DFT results

Compound & Symmetry & Case & Method & Result & measured \\
\hline
cubic YB$_{12}$ (yttrium dodecaboride) & Fm-3m & - & SCAN & density of states within about 0.4 eV of the Fermi energy 0.073 states/eV per atom & - \\
kagome iron monogermanide & - & uniaxial strain ∥ [0001]: -1.5% & DFT-r2SCAN & lattice constant a 4.998 Å; c lattice constant 4.050 Å; crystallographic density D$_{x}$ 7.304 g/cc; nearest-neighbor distance averaged over all atoms 2.489 Å; minimum distance from Fe to its nearest neighbors 2.486 Å; maximum distance from Fe to its first-shell neighbors 2.499 Å & unstrained FeGe (P6/mmm): a = 4.998, c = 4.051 Å (single crystal, 293 K, single-crystal X-ray diffraction) \\